{"formula": "Sb2SeTe2", "sg": "No. 160", "case": "isolated sheet, 3-layer", "xc": "PBE+D4", "remark": "doubtful", "electron affinity [eV]": 4.89}
{"formula": "WMoSe4", "sg": "Pmma", "case": "sheet, 4 layers", "xc": "PBE+D3(BJ)", "remark": "doubtful", "electron band mass [m_0]": 0.70}
{"formula": "NiAs-type SnCu (10-10)", "case": "3.6 Å slab", "xc": "DFT (LDA)", "DOS within ~0.2 eV of E_F [states/eV per atom]": 0.519}
{"formula": "Ca2Si3C", "sg": "No. 155", "case": "neutral carbon-site vacancy, 24-atom supercell, referenced to the pure elements", "xc": "DFT (LDA)", "remark": "doubtful: it includes the strain energy of another functional's geometry", "defect formation energy [eV]": -1.08}
{"formula": "RhCu2Ag", "sg": "No. 10", "xc": "PET-OMat-S (machine-learned potential)", "E_form [eV atom⁻¹]": 0.16}
{"formula": "T′-Nd2CuO4 (100)", "case": "3.9 Å slab", "xc": "DFT-PBE", "net spin moment [μB/atom]": 0.86}
{"formula": "MnBi2Te4", "sg": "No. 166", "case": "isolated sheet, 1 layer thick", "xc": "vdW-DF-cx", "E_form [eV atom⁻¹]": -0.10}
{"formula": "Ag2CuIn (11-20)", "sg": "No. 156", "case": "4.5 Å slab", "xc": "DFT-PBEsol", "remark": "doubtful", "DOS within ~0.2 eV of E_F [states/eV per atom]": 0.442}
{"formula": "rock-salt BaTe (110)", "sg": "No. 225", "case": "9.8 Å slab", "measured": "BaTe (cubic, Fm-3m): electron affinity 1.43 eV (298 K)", "xc": "DFT-PBEsol", "electron affinity [eV]": 2.58}
{"formula": "ordered In0.25Ga0.75As", "sg": "No. 115", "case": "neutral gallium antisite on the arsenic site (next to 2 Ga and 2 In), 32-atom supercell, referenced to the pure elements", "xc": "MACE-MPA-0 (machine-learned potential)", "defect formation energy [eV]": 1.09}
{"formula": "ordered Hf0.5Zr0.5 (11-20)", "sg": "No. 187", "case": "16.1 Å slab", "xc": "DFT-PBE", "mean distance to the closest neighbouring atom [Å]": 3.088, "film thickness (nucleus to nucleus) [Å]": 14.20, "shortest interatomic distance [Å]": 3.005}
{"formula": "Sn2SSe", "sg": "Amm2", "case": "sheet, 2 layers", "xc": "r²SCAN+rVV10", "mean distance to the closest neighbouring atom [Å]": 2.625, "thickness d from the bottommost to the topmost atom [Å]": 8.705, "average spacing between neighboring layers [Å]": 5.827}
{"formula": "AlVC2", "sg": "No. 186", "xc": "DFT-PBEsol", "unit-cell edge length a [Å]": 3.289, "cell length c [Å]": 9.818}
{"formula": "alpha-GaN", "measured": "band gap 3.39 eV (wurtzite, 298 K)", "xc": "DFT-PBE", "computed E_g [eV]": 2.01}
{"formula": "FeB (001)", "sg": "No. 62", "case": "9.9 Å slab", "xc": "DFT-PBEsol", "net spin moment [μB/atom]": 0.76}
{"formula": "TlScS2", "sg": "P63/mmc", "case": "neutral Sc vacancy, under +1% of biaxial strain in the (0001) plane, 32-atom cell", "measured": "undoped TlScS2 (P63/mmc): band gap 1.51 eV (optical)", "xc": "DFT-PBEsol", "computed maximum gap around the Fermi energy [eV]": 0.767, "computed energy gap between occupied and unoccupied states [eV]": 0.000}
{"formula": "ordered Ge0.2Si0.8", "sg": "No. 166", "case": "neutral silicon antisite on the germanium site, supercell size: 30 atoms, chemical potential limit: Ge-rich", "xc": "DFT (LDA)", "remark": "doubtful: it includes the strain energy of another functional's geometry", "defect formation energy [eV]": 0.01}
{"formula": "ZnGeHfSnO6", "sg": "No. 146", "xc": "DFT-PBEsol", "average ε_∞": 5.604, "long-wavelength index of refraction (isotropic average)": 2.367}
{"formula": "NiIn2", "sg": "I4/mcm", "case": "(101) surface, 6.3 Å film", "xc": "DFT-r2SCAN", "remark": "doubtful: it includes the strain energy of another functional's geometry", "surface energy σ [J/m^2]": 0.81}
{"formula": "SrPd2Ge2", "sg": "I4/mmm", "case": "As substituting for Ge, 25% As", "xc": "MS2", "DOS within ~0.4 eV of E_F [states/eV per atom]": 0.521}
{"formula": "FePtSi2 (001)", "sg": "No. 4", "case": "4.7 Å slab", "xc": "DFT-HSE06", "remark": "doubtful: the step to a band edge, which was taken from another method's bands, may not hold here", "electron affinity [eV]": 4.82}
{"formula": "Ba4SiGe3O12", "sg": "P1", "xc": "DFT-PBEsol", "ρ_calc [g/cm3]": 4.950, "mean distance to the closest neighbouring atom [Å]": 1.892, "unit-cell edge length a [Å]": 4.576, "b-axis length [Å]": 5.671, "cell length c [Å]": 12.76, "Ge–neighbour distance averaged over the 4 closest atoms [Å]": 1.771}
{"formula": "SnCuO2", "sg": "No. 99", "case": "isolated sheet, 3-layer", "xc": "rVV10", "remark": "doubtful", "E_vac − E_F [eV]": 5.13}
{"formula": "2H-WSSe", "case": "isolated sheet, 3-layer", "measured": "WSSe (P3m1): optical gap 1.89 eV (film, 1 layer, 4 K, reflectance contrast and photoluminescence)", "xc": "r²SCAN+rVV10", "computed E_g [eV]": 0.45}